First-principles data

Within r2SCAN, a Cl-for-I substitution in CsGeBrI2 in No. 1 (1-in-14 replacement) is found to have a lattice constant a of 5.763 Å, a lattice constant b of 6.034 Å, a lattice constant c of 5.998 Å, a mean distance from the doped site to its 2 nearest neighbours of 2.830 Å and a change in volume per atom of -0.830 %.
Within r2SCAN, a Ni-for-Co substitution (next to 12 Co) in Co3Zn in No. 187 (doped with 8.33% nickel) is found to have a lattice constant a of 2.518 Å, a lattice constant c of 8.232 Å, a mean distance from the doped site to its 12 nearest neighbours of 2.481 Å and a change in volume per atom of -0.369 %.
Within r2SCAN, a Na-for-Mg substitution in MgSc2MnO6 in No. 148 (1-in-4 replacement) is found to have a lattice constant a of 5.306 Å, a lattice constant c of 13.18 Å, a mean distance from the doped site to its 6 nearest neighbours of 2.201 Å and a change in volume per atom of 1.746 %.
A Zr-for-Ti substitution (site 2 of 4) in Ti7C3N4 in No. 166 (doped with 14.3% zirconium) was studied in r2SCAN, where its lattice constant a equals 3.060 Å, its lattice constant c equals 52.56 Å, its mean distance from the doped site to its 6 nearest neighbours equals 2.269 Å and its change in volume per atom equals 4.060 %.
Zr3CoSi2 in No. 62 was studied in r2SCAN, where its lattice constant a equals 10.57 Å, its lattice constant b equals 3.854 Å, its lattice constant c equals 10.44 Å, its density equals 6.071 g/cm³, its mean distance to the nearest neighbour equals 2.488 Å and its shortest distance between two atoms equals 2.312 Å.
In substituting for Zn (site 1 of 3) in La2Au3Zn4Ga in P-4m2 (1 in 16) was studied in r2SCAN, where its lattice constant a equals 4.334 Å, its lattice constant c equals 11.00 Å, its mean distance from the doped site to its 4 nearest neighbours equals 2.740 Å and its change in volume per atom equals 1.091 %.
Within HSE06, Sr2BN2F in Pnma is found to have a lattice constant a of 9.860 Å, a lattice constant b of 3.909 Å and a lattice constant c of 10.23 Å. In the lab, it shows a = 9.891, b = 3.904, c = 10.193 Å (diffraction, on the paper's own axes).
SrCuZn2Ga in No. 44 was studied in r2SCAN, where its lattice constant a equals 4.299 Å, its lattice constant b equals 4.319 Å, its lattice constant c equals 10.46 Å, its density equals 6.015 g/cm³, its mean distance to the nearest neighbour equals 2.654 Å and its shortest distance between two atoms equals 2.481 Å.
Within r2SCAN, a Se-for-S substitution (site 2 of 3) in Y6SiS5 in No. 12 (doped with 20% selenium) is found to have a lattice constant a of 6.907 Å, a lattice constant b of 11.96 Å, a lattice constant c of 6.884 Å, a mean distance from the doped site to its 6 nearest neighbours of 2.886 Å and a change in volume per atom of 2.073 %.
Ge3Si2C in No. 8 was studied in r2SCAN, where its lattice constant a equals 12.28 Å, its lattice constant b equals 3.628 Å, its lattice constant c equals 5.228 Å, its density equals 4.507 g/cm³, its mean distance to the nearest neighbour equals 2.139 Å and its β of the conventional cell equals 115.1 °.
Within r2SCAN, PtCu6 in No. 139 is found to have a lattice constant a of 2.727 Å and a lattice constant c of 22.71 Å.
Within r2SCAN, Ti2PtNiAl2 in P-6m2 is found to have a lattice constant a of 4.339 Å and a lattice constant c of 5.361 Å.
Within PBEsol, CaCu3O4 in No. 65 is found to have a lattice constant a of 5.393 Å, a lattice constant b of 10.77 Å and a lattice constant c of 3.272 Å.
Within r2SCAN, TaMoCo3Al7 in P1 is found to have a lattice constant a of 4.840 Å, a lattice constant b of 4.840 Å and a lattice constant c of 8.760 Å.
NbPt8 in No. 139 was studied in r2SCAN, where its lattice constant a equals 8.404 Å and its lattice constant c equals 3.931 Å.
Within r2SCAN+rVV10, Br substituting for Se (site 3 of 4) in GeSb4Se7 in P-3m1 (1 in 28) is found to have a lattice constant a of 4.040 Å, a lattice constant c of 22.63 Å, a mean distance from the doped site to its 3 nearest neighbours of 3.022 Å and a change in volume per atom of 1.591 %.
Within r2SCAN, Si substituting for Ge in Ca3PdGa3Ge2 in P31m (1 in 6) is found to have a lattice constant a of 6.929 Å, a lattice constant c of 4.369 Å, a mean distance from the doped site to its 9 nearest neighbours of 2.899 Å and a change in volume per atom of -0.334 %.
Within r2SCAN, VFePt2 in No. 59 (remark: doubtful) is found to have a lattice constant a of 4.376 Å, a lattice constant b of 5.421 Å, a lattice constant c of 4.739 Å, a density of 14.68 g/cm³, a mean distance to the nearest neighbour of 2.675 Å and a shortest distance between two atoms of 2.675 Å.
Within HSE06, an Ag-for-Pd substitution in PdF4 in No. 109 (1-in-8 replacement) is found to have a lattice constant a of 6.620 Å, a lattice constant c of 6.040 Å, a mean distance from the doped site to its 6 nearest neighbours of 1.998 Å and a change in volume per atom of 1.139 %.
Within r2SCAN, SrAuIn3 in No. 42 is found to have a lattice constant a of 6.490 Å, a lattice constant b of 6.515 Å, a lattice constant c of 12.48 Å, a density of 7.917 g/cm³, a mean distance to the nearest neighbour of 2.906 Å and a mean distance from Sr to its 16 nearest neighbours of 3.699 Å.
A S-for-O substitution (next to 6 Cd) in Cd4HgO5 in No. 12 (1-in-15 replacement) was studied in r2SCAN, where its lattice constant a equals 11.25 Å, its lattice constant b equals 3.391 Å, its lattice constant c equals 8.301 Å, its mean distance from the doped site to its 6 nearest neighbours equals 2.552 Å and its change in volume per atom equals 3.339 %.
Cd substituting for Al (site 1 of 2) in HgAl2S4 in I-4 (1 in 10) was studied in r2SCAN, where its lattice constant a equals 5.600 Å, its lattice constant c equals 10.33 Å, its mean distance from the doped site to its 4 nearest neighbours equals 2.518 Å and its change in volume per atom equals 1.626 %.
Nb2RuCo3 in R-3m was studied in r2SCAN, where its lattice constant a equals 4.767 Å, its lattice constant c equals 12.04 Å, its density equals 9.751 g/cm³, its mean distance to the nearest neighbour equals 2.530 Å and its mean distance from Ru to its 6 nearest neighbours equals 2.433 Å.
Within r2SCAN, a Ge-for-Sb substitution in Hf2CSb in No. 166 (1-in-7 replacement) is found to have a lattice constant a of 3.412 Å, a lattice constant c of 20.70 Å, a mean distance from the doped site to its 12 nearest neighbours of 3.176 Å and a change in volume per atom of -1.174 %.
A Cd-for-Al substitution in In3AlAsSb3 in No. 156 (1-in-4 replacement) was studied in r2SCAN, where its lattice constant a equals 4.468 Å, its lattice constant c equals 14.89 Å, its mean distance from the doped site to its 4 nearest neighbours equals 2.772 Å and its change in volume per atom equals 0.593 %.
Within r2SCAN, Al substituting for Sn in Ti3Sn in Pm-3m (1 in 8) is found to have a lattice constant a of 4.141 Å, a mean distance from the doped site to its 12 nearest neighbours of 2.867 Å and a change in volume per atom of -0.989 %.
Within PBEsol, a substitutional In atom in hcp Ag in No. 194 (1-in-36 replacement) is found to have a lattice constant a of 2.872 Å, a lattice constant c of 4.706 Å, a mean distance from the doped site to its 12 nearest neighbours of 2.894 Å and a change in volume per atom of 0.539 %.
Within r2SCAN+D3(BJ), Sb2SeTe2 in No. 2 is found to have a lattice constant a of 4.196 Å, a lattice constant b of 7.249 Å and a lattice constant c of 10.40 Å.
La2IrPd in P21/m was studied in PBEsol, where its lattice constant a equals 5.880 Å, its lattice constant b equals 4.358 Å, its lattice constant c equals 7.888 Å, its density equals 10.08 g/cm³, its mean distance to the nearest neighbour equals 2.937 Å and its β of the conventional cell equals 110.1 °.
Within PBEsol, AgSeF5 in No. 9 is found to have a lattice constant a of 8.277 Å, a lattice constant b of 6.615 Å and a lattice constant c of 8.600 Å.
In6Al2P5As3 in P1 was studied in r2SCAN, where its lattice constant a equals 4.143 Å, its lattice constant b equals 7.182 Å and its lattice constant c equals 14.40 Å.
Zn2SSe in No. 1 was studied in r2SCAN, where its lattice constant a equals 3.903 Å, its lattice constant b equals 7.505 Å and its lattice constant c equals 12.14 Å.